Calculated properties

| Formula | Space group | Case | experiment | Method | Remark | Net moment [μB/atom] |
|---|---|---|---|---|---|---|
| BaFeSi$_3$ (barium iron silicide) | - | film with its surfaces parallel to the (100) planes, thickness: approx. 8 Å, indexing: ordered cell | - | vdW-DF-cx | - | 0.22 |
| (100) monoclinic H$_2$V$_2$O$_5$ surface | C2/m | 6.0 Å thick film | - | PBEsol+SOC | - | 0.22 |
| monoclinic PdV$_2$Te$_6$ (palladium vanadium telluride) | C2/m | freestanding sheet, number of layers: 1 | - | r2SCAN+D3(BJ) | - | 0.32 |
| orthorhombic SrNiF$_4$ (strontium nickel fluoride) | Cmc2$_1$ | (010) facet, 21.5 Å thick film | - | GGA-PBEsol | not the ground state | 0.33 |
| tetragonal YCoSb$_2$ (yttrium cobalt antimonide) | P4/nmm | (101) facet, 7.8 Å thick film | - | optB88-vdW | - | 0.11 |
| CoPd | Pmma | - | CoPd (Fm-3m): saturation moment per atom 1.16 μB (extrapolated to 0 K and infinite field, magnetic induction) | r²SCAN | - | 1.21 |
| (110) cubic intermetallic TiTaMnIr surface | F-43m | 6.5 Å thick film | - | r²SCAN | doubtful | 0.36 |
| monoclinic FeBi$_2$F$_8$ (iron bismuth fluoride) | C2/m | (010) facet, 7.3 Å thick film | - | r2SCAN+rVV10 | - | 0.36 |
| orthorhombic intermetallic Rh$_6$NiPt | Cmmm | - | - | r2SCAN+rVV10 | doubtful | 0.29 |
| trigonal LiCrSe$_2$ (lithium chromium selenide) | P-3m1 | (10-10) facet, 9.5 Å thick film | - | LDA+U | - | 0.75 |
| YIr2O6 | P-31m | (11-20) surface, 7.8 Å film | - | GGA-PBEsol | not the ground state; doubtful: the cells may differ in a second way, such as a distortion that only some of them made, so their differences needn't come from the stated change | 0.03 |
| (100) monoclinic intermetallic Ru$_2$Co$_3$ surface | C2/m | 10.9 Å thick film | - | mBEEF | - | 1.48 |
| rhombohedral NaPrS$_2$ (sodium praseodymium sulfide) | R-3m | (11-20) facet, 8.1 Å thick film | - | GGA-PBEsol | - | 0.50 |
| orthorhombic FeGaGe (iron gallium germanide) | Fddd | (010) facet, 8.5 Å thick film | - | HSE12s | - | 0.90 |
| rhombohedral intermetallic CoPd$_3$Ni$_3$ | R3m | - | - | r²SCAN | - | 0.77 |
| double perovskite MoFeCa2O6 | - | - | saturation moment per atom 0.37 μB (monoclinic double perovskite, ceramic, SQUID magnetometry) | HSE | doubtful | 0.40 |